hybrid DFT (HSE06) predicts that monoclinic La₄SnPTe₂ (P2/m, No. 10) has a calculated bandgap energy of 0.0 eV. PET-MAD-S 1.6+D3(BJ) (machine-learned potential) gives orthorhombic Au₂AlGaSe₄ (I222, No. 23) a lowest zone-centre optic mode frequency (negative when imaginary) of 50.49 cm^-1. DFT (r2SCAN) predicts that tetragonal K₂I₃BrF₂ (I4mm, No. 107) has a formation energy per atom of -1.5 eV atom⁻¹. SCAN predicts that FeB (P-6m2) has an average DOS within approximately ±0.2 eV of the Fermi level of 0.394 states/eV per atom and a ⟨v_F⟩ of 4.009 10⁵ m/s. PBEsol+DMFT gives tetragonal MnRu₄Pb₃ (I4/mmm, No. 139) (under biaxial strain of +0.8% in the (001) plane) a maximum PM-phase persistent d-shell moment of 3.888 Bohr magnetons and a largest instantaneous d-shell magnetic moment of 4.006 Bohr magnetons. DFT (r2SCAN) predicts that orthorhombic MoGe (Pnma, No. 62) has an average DOS within approximately ±0.2 eV of the Fermi level of 0.296 states/eV per atom. HSE06+D3 predicts that AlGaSe2 (Cm) has a calculated lowest direct band-gap energy E_dir of 2.399 eV and a harmonic average of the effective mass of holes over crystal directions of 0.456 m₀. DFT (PBEsol) gives monoclinic CuCo₅ (C2/m, No. 12) an average volume per atom of 11 Å3/atom. DFT (PBEsol) gives tetragonal Nb₇Mo (P4/mmm, No. 123) (under biaxial strain of +1.5% in the (110) plane) a calculated bandgap energy of 0.0 eV. PET-OMat-S (machine-learned potential) predicts that hexagonal FeZn₂Al₆ (P-62m, No. 189) has a G_VRH of 35.69 GPa, a VRH-averaged elastic modulus E of 93.80 GPa, an elastic stiffness c11 of 157.7 GPa, an elastic stiffness c12 of 58.10 GPa, an elastic stiffness c13 of 56.44 GPa and an elastic stiffness c33 of 111.1 GPa. r²SCAN+D3(BJ) gives monoclinic Sc₂Te₂ClBr (Cm, No. 8) a calculated lowest direct band-gap energy E_dir of 2.306 eV. LDA (VWN) gives LiZrRhSi (F-43m) (remark: doubtful) a harmonic average of the effective mass of holes over crystal directions of 0.954 m₀. Stillinger-Weber (force field) gives cinnabar-type cadmium telluride an average volume per atom of 33 Å3/atom. When CdTe (F-43m) is measured, the volume is 34.01 Å³/atom (diffraction). r²SCAN+rVV10 gives cubic TiBiO₃ (Pm-3m, No. 221) an average volume per atom of 12 Å3/atom. DFT (r2SCAN) gives wurtz-kesterite Ag₂ZnSiS₄ ([010] axis strained uniaxially by -1.5%) a harmonic average of the effective mass of holes over crystal directions of 0.912 m₀, a strain energy of 0.809 meV per atom and a σ_uniaxial (tensile > 0) of -0.765 GPa. DFT (PBEsol) predicts that tetragonal In₃GaAs₃P (P4/mmm, No. 123) has an average DOS within approximately ±0.2 eV of the Fermi level of 0.508 states/eV per atom.